Calculated properties

## BaPd2P4 (space group I4/mmm)
r2SCAN results
average interband ε₂ between 800 and 2500 nm: 17

## MnC6O6N2H6S2F6 (space group P-1)
r2SCAN+U+rVV10 shifted to the HSE06 gap results
refractive index n (λ → ∞): 1.55
high-frequency dielectric constant: 2.39
n at 589 nm: 1.56
long-wavelength birefringence: 0.156
optical birefringence at 589 nm: 0.165
Abbe value: 64

## dibarium silicide (space group Fm-3m)
r2SCAN results
formation energy: -0.42 eV/atom
measured: Ba2Si (Pnma): formation enthalpy -107 kJ/mol (powder, Knudsen effusion vapour pressures)

## BiTeO4 (space group C2/c)
r2SCAN results
principal component of the electric field gradient at the bismuth site: -48.4 ×10²¹ V/m²
bismuth electric field gradient (EFG) asymmetry parameter: 0.40
Bi NQCC (absolute value): 493 MHz
highest Bi NQR frequency: 81.1 MHz
principal component of the electric field gradient at the tellurium site: 3.19 ×10²¹ V/m²
tellurium electric field gradient (EFG) asymmetry parameter: 0.48

## KCuHfF7 (space group Cmcm)
r2SCAN+U results
unsigned on-site spin magnetic moment (Cu, w/ SOC): 0.80 Bohr magnetons

## Ni2Cu (space group Immm)
r2SCAN results
ratio of absorption cross-section to particle volume for a small sphere suspended in water at wavelengths of 400 to 700 nm: 17 μm²/μm³
ratio of absorption cross-section to particle volume for a small sphere suspended in water at wavelengths of 700 to 1350 nm: 3.7 μm²/μm³

## MgCu4Sb (space group F-43m)
r2SCAN results
mean net atomic charge of Mg from Bader analysis: 1.60 e
mean net atomic charge of Cu from Bader analysis: -0.30 e
mean net atomic charge of Sb from Bader analysis: -0.41 e

## Co2MoSi (space group P4/mmm)
r2SCAN results
shortest Co–Si distance: 2.32 Å
shortest Co–Mo distance: 2.66 Å

## CH3NH3PoI3 (space group Pm)
r2SCAN results
formation energy: -0.29 eV/atom

## C2H8Br2N2Zn (space group Ima2)
r2SCAN+rVV10 results
atomic volume: 11.1 A^3/atom
measured: volume 11.61 Å³/atom (293 K, diffraction)

## corundum-type cobalt(III) oxide
r2SCAN+U results
shortest Co–O distance: 1.89 Å

## Sc5Ni2Si (space group I4/mcm)
r2SCAN results
L* value: 77
CIE a*: 4
CIELAB b* (+ yellow, − blue): 4
chroma C*: 6

## Sr6Co4O13 (space group C2/m)
r2SCAN+U results
energy separation to the next valence band of the same spin: 0.00 eV

## SrBiCoRuO6 (space group Pc)
r2SCAN+U results
formation energy: -1.75 eV/atom

## NaAu(NO3)4 (space group P2_1/c)
r2SCAN results
Au 5d PDOS per atom integrated over occupied states: 8.9
Au 5d-band center vs. VBM (occupied states): -3.27 eV
N 2p PDOS per atom integrated over occupied states: 1.8
N 2p-band center vs. VBM (occupied states): -7.60 eV
O 2p PDOS per atom integrated over occupied states: 4.4
O 2p-band center vs. VBM (occupied states): -3.15 eV

## Yb2Co12P7 (space group P-6)
r2SCAN results
atomic volume: 11.7 A^3/atom
measured: volume 12.04 Å³/atom (diffraction)